* RuPBr [P-6m2]: rVV10 unit-cell parameter a 3.556 Å, c lattice constant 12.09 Å, density 5.318 g/cm^3, average nearest-neighbour interatomic distance 2.574 Å, minimum first-shell distance around Br 2.749 Å, longest Br bond length in the first coordination shell 2.749 Å
* D022-TiGa$_{3}$: DFT (PBE) unit-cell parameter a 3.809 Å, c lattice constant 8.825 Å, density 6.669 g/cm^3, average nearest-neighbour interatomic distance 2.693 Å; vs measured: a = 3.789, c = 8.734 Å (D022)
* La$_{3}$Re$_{2}$O$_{10}$ [C2/m], ε$_{biax}$ = -2.25% in the (001) plane: DFT (PBE) (remark: doubtful: the average over energy may be far from the value at the Fermi level itself, and can even change the other way) DOS within ~0.4 eV of E$_{F}$ 0.192 states/eV per atom
* Na$_{3}$PS$_{4}$ [P-42$_{1}$c], pressure: 3 GPa: DFT-LDA unit-cell parameter a 6.592 Å, c lattice constant 6.686 Å, density 2.608 g/cm^3, average nearest-neighbour interatomic distance 2.295 Å, minimum first-shell distance around Na 2.688 Å, longest Na bond length in the first coordination shell 2.904 Å; vs measured: Na3PS4 (cubic, I-43m) at ambient pressure: density = 2.2 g/cm³ (approximate value); Na3PS4 (tetragonal, P-421c) at ambient pressure: a = 6.952, c = 7.076 Å
* MnCoS [P4/nmm]: BLYP net magnetization 1.3 μB/atom
* Zr$_{5}$Al$_{2}$C$_{3}$ [R-3m]: SevenNet-l3i5 (machine-learned potential) cell volume per atom 17 Å³ per atom
* FeCuHgAl [P4mm], pressure: 8 GPa: DFT (PBE) DOS within ~0.2 eV of E$_{F}$ 0.733 states/eV per atom, mean carrier speed at the Fermi energy 2.803 10⁵ m/s, spin polarization around the Fermi energy -58.41 %, maximum local spin moment 2.160 Bohr magnetons
* HgCd$_{2}$O$_{3}$ [Cm]: DFT (PBE) avg. NN distance at the Cd site (4 neighbors) 2.233 Å
* Si$_{5}$Ge$_{7}$ [C2]: DFT-LDA (remark: doubtful) average electron effective mass 0.17 m_e
* HgPI [R3m]: PBE+D3(BJ) density 6.485 g/cm^3, average nearest-neighbour interatomic distance 2.531 Å, unit-cell parameter a 4.404 Å, c lattice constant 16.40 Å, average distance from the I site to its first coordination shell 2.517 Å
* TaNbRu$_{5}$Co [Immm], uniaxial [100] strain of -1.5%: MACE-MPA-0 (machine-learned potential) cell volume per atom 14 Å³ per atom
* 1T-HfS2 [P-3m1], -2.4% biaxial strain in the (0001) plane: PBE+D3(BJ) strain perpendicular to the (0001) plane 0.831 %
* K2NiF4-type Ba$_{2}$PbO$_{4}$: PET-OMAD-S (machine-learned potential) cell volume per atom 18 Å³ per atom; vs measured: volume = 17.53 Å³/atom (diffraction)
* AlGa3Sb4 [Cm]: DFT-LDA cell volume per atom 28 Å³ per atom
* Co$_{4}$MgGe [P-6m2], pressure: 5 GPa: DFT (PBE) (remark: doubtful) DOS within ~0.2 eV of E$_{F}$ 1.582 states/eV per atom
* In$_{2}$S$_{3}$ [Cc]: DFT (PBE) density 3.856 g/cm^3, average nearest-neighbour interatomic distance 2.463 Å, unit-cell parameter a 12.19 Å, b-axis length 7.047 Å, c lattice constant 7.666 Å, conventional unit cell angle β 121.5 deg; vs measured: In2S3 (β, I41/amd): density = 4.613 g/cm³ (single crystal)